C38-type MnAlGe, -2.25% biaxial (001) strain at constant perpendicular cell length / HSE06 / density of states within about 0.2 eV of the Fermi energy: 0.344 states/eV per atom / DOS spin polarization near E<sub>F</sub>: -19.31 % / largest atomic spin magnetic moment: 3.128 Bohr magnetons [expt.: unstrained MnAlGe (P4/nmm): ordered moment 1.4 μB (powder, for Mn, neutron diffraction)]
Cu2Al2SiGeSe8 (space group C2) / vdW-DF2 / calculated VBM–CBM gap: 1.26 eV
Cs3KPd2H4 (space group Amm2) / PBEsol (remark: without LO-TO splitting) / ω<sub>max</sub>(Γ): 1729 1/cm
rhombohedral Zn<sub>3</sub>Ga<sub>2</sub>Se<sub>6</sub> (space group #146) / PET-MAD-S 1.6 (machine-learned potential) (remark: without LO-TO splitting) / ω<sub>max</sub>(Γ): 247 1/cm